Computed values

## S10Ta3V [No. 6]
PBEsol results
density: 4.110 g/cm³
mean distance to the nearest neighbour: 2.216 Å
lattice constant a: 5.750 Å
lattice constant b: 4.486 Å
lattice constant c: 14.32 Å
β of the conventional cell: 90.11 °

## Co2NiTe4 [No. 227]
r²SCAN results
density: 7.795 g/cm³
mean distance to the nearest neighbour: 2.471 Å
lattice constant a: 10.54 Å
mean distance from the Te site to its 4 nearest neighbours: 2.520 Å

## Ca3SSe2 [No. 187], P-6m2 configuration, 25% heteroatomic pairs
PBE results
density: 3.346 g/cm³
mean distance to the nearest neighbour: 2.926 Å
lattice constant a: 4.102 Å
lattice constant c: 21.13 Å

## GeSe [F-43m]
PBEsol results
density: 4.173 g/cm³
mean distance to the nearest neighbour: 2.696 Å
lattice constant a: 6.226 Å
shortest distance from Ge to another atom: 2.696 Å
measured: GeSe (Pnma): density 5.6 g/cm³

## Hf2O6PbSr [No. 25]
PBE results
density: 8.543 g/cm³
mean distance to the nearest neighbour: 2.166 Å
lattice constant a: 4.148 Å
lattice constant b: 8.319 Å
lattice constant c: 4.212 Å
mean distance from the Pb site to its 12 nearest neighbours: 3.015 Å

## SiSn [C2/c]
r²SCAN results
density: 4.960 g/cm³
mean distance to the nearest neighbour: 2.490 Å
lattice constant a: 9.956 Å
lattice constant b: 7.393 Å
lattice constant c: 7.147 Å
β of the conventional cell: 131.6 °

## AgAu3BiIn [No. 187]
PBE results
density: 13.23 g/cm³
mean distance to the nearest neighbour: 2.878 Å
lattice constant a: 5.032 Å
lattice constant c: 5.851 Å
mean distance from the Au site to its first shell of neighbours: 3.067 Å

## NiIn2TiO6 [P-6m2]
LDA results
density: 6.435 g/cm³
mean distance to the nearest neighbour: 1.937 Å
lattice constant a: 3.333 Å
lattice constant c: 11.59 Å
mean distance from the Ni site to its 5 nearest neighbours: 1.891 Å

## BaMnSb2 [I4/mmm]
PBEsol results
density: 6.244 g/cm³
mean distance to the nearest neighbour: 3.001 Å
lattice constant a: 4.385 Å
lattice constant c: 24.11 Å
mean distance from the Sb site to its first shell of neighbours: 3.107 Å
measured: a = 4.53, c = 24.34 Å (D023)

## AlInIr2Sc4 [No. 47]
PBE results
density: 7.650 g/cm³
mean distance to the nearest neighbour: 2.862 Å
lattice constant a: 3.211 Å
lattice constant b: 6.387 Å
lattice constant c: 7.474 Å
mean distance from the Ir site to its 8 nearest neighbours: 2.794 Å

## B2NP [No. 160]
r²SCAN results
density: 3.143 g/cm³
mean distance to the nearest neighbour: 1.691 Å
lattice constant a: 2.908 Å
lattice constant c: 14.42 Å
mean distance from the B site to its first shell of neighbours: 1.709 Å

## CdZnGa4O8 [F-43m], -2.4% uniaxial strain along [110]
PBEsol results
density: 6.371 g/cm³
mean distance to the nearest neighbour: 1.994 Å
shortest distance from Ga to its first shell of neighbours: 1.968 Å
longest distance from Ga to its first shell of neighbours: 2.054 Å
mean transverse strain: 0.794 %

## NiPd [No. 166]
PBEsol results
density: 10.80 g/cm³
mean distance to the nearest neighbour: 2.587 Å
lattice constant a: 2.651 Å
lattice constant c: 12.52 Å
mean distance from the Pd site to its 12 nearest neighbours: 2.619 Å

## NRu2 [No. 166]
LDA results
density: 11.26 g/cm³
mean distance to the nearest neighbour: 2.103 Å
lattice constant a: 2.707 Å
lattice constant c: 15.07 Å
mean distance from the Ru site to its 3 nearest neighbours: 2.103 Å

## magnesium metal [No. 225]
PBE results
density: 1.756 g/cm³
mean distance to the nearest neighbour: 3.191 Å
lattice constant a: 4.513 Å
mean distance from the Mg site to its 12 nearest neighbours: 3.191 Å
measured: Mg (phase not stated): density 1.74 g/cm³ (hexagonal)

## dicobalt germanide [No. 62]
PBE results
density: 9.079 g/cm³
mean distance to the nearest neighbour: 2.374 Å
lattice constant a: 5.038 Å
lattice constant b: 3.835 Å
lattice constant c: 7.214 Å
mean distance from the Co site to its 13 nearest neighbours: 2.593 Å
measured: a = 5.02, b = 3.82, c = 7.26 Å (orthorhombic Co2Si-type, XRD, on the paper's own axes); Co2Ge (hexagonal, P63/mmc): density 8.91 g/cm³

## Ge5Sn [No. 119]
PBEsol results
density: 5.399 g/cm³
mean distance to the nearest neighbour: 2.502 Å
lattice constant a: 4.114 Å
lattice constant c: 17.51 Å
mean distance from the Sn site to its 4 nearest neighbours: 2.606 Å

## Fe5NiRh4 [No. 83]
PBE results
density: 9.413 g/cm³
mean distance to the nearest neighbour: 2.549 Å
lattice constant a: 6.600 Å
lattice constant c: 3.036 Å
mean distance from the Ni site to its 8 nearest neighbours: 2.512 Å

## cubic BaFeO3, (001) plane strained biaxially by +0.5%
PBEsol results
density: 6.760 g/cm³
mean distance to the nearest neighbour: 2.107 Å
shortest distance from Fe to its first shell of neighbours: 1.937 Å
longest distance from Fe to its first shell of neighbours: 1.955 Å
strain normal to the (001) plane: -0.407 %
measured: unstrained BaFeO3 (perovskite type): density 6.303 g/cm³ (X-ray cell volume)

## elemental silicon-III
PBEsol results
density: 2.588 g/cm³
mean distance to the nearest neighbour: 2.337 Å
lattice constant a: 6.606 Å
shortest distance from Si to another atom: 2.337 Å
measured: density 2.559 g/cm³ (Si-III (gamma), cubic, metastable, after pressure release), a = 6.62 Å (Si (III), bcc, metastable at atmospheric pressure, recovered after decompression)

## CSi5Sn2 [No. 111]
r²SCAN results
density: 4.002 g/cm³
mean distance to the nearest neighbour: 2.202 Å
lattice constant a: 5.386 Å
lattice constant c: 5.577 Å
mean distance from the C site to its 4 nearest neighbours: 2.027 Å

## TlSe-type GaInTe2
rev-vdW-DF2 results
density: 6.100 g/cm³
mean distance to the nearest neighbour: 2.863 Å
lattice constant a: 8.389 Å
lattice constant c: 6.803 Å
shortest distance from Ga to another atom: 2.684 Å

## Cu3PbO4 [Cm]
rev-vdW-DF2 results
density: 7.462 g/cm³
mean distance to the nearest neighbour: 1.972 Å
lattice constant a: 5.927 Å
lattice constant b: 3.756 Å
lattice constant c: 9.496 Å
β of the conventional cell: 103.4 °

## CdTe2Zn [No. 156]
r²SCAN results
density: 5.647 g/cm³
mean distance to the nearest neighbour: 2.701 Å
lattice constant a: 4.459 Å
lattice constant c: 7.394 Å
mean distance from the Zn site to its 4 nearest neighbours: 2.689 Å